First-principles data

[rMS-RPBEl] MoN (P63/mmc): V/N = 10.0 Å³ per atom; vs measured: MoN (P63mc): volume = 10.01 Å³/atom (diffraction)
[r2SCAN] Sc4Au6CuAg (I4mm): V/N = 18.0 Å³ per atom
[CHGNet 0.3.0 (machine-learned potential)] AlBN2 (Pmc21), +1% biaxial strain parallel to (001): V/N = 8.3 Å³ per atom
[r2SCAN] Mg6TiO8 (Fm-3m), +0.75% [001] uniaxial strain: V/N = 10.0 Å³ per atom
[HSE06] Al3GaP2AsSb (Pmm2): V/N = 23.1 Å³ per atom
[PBEsol] Tl4SbPBi2 (I-4): V/N = 35.7 Å³ per atom
[PBEsol] w-BN: V/N = 5.9 Å³ per atom; vs measured: BN (F-43m): volume = 5.91 Å³/atom (diffraction)
[PBEsol] Pb2GeSn (P3m1): V/N = 34.7 Å³ per atom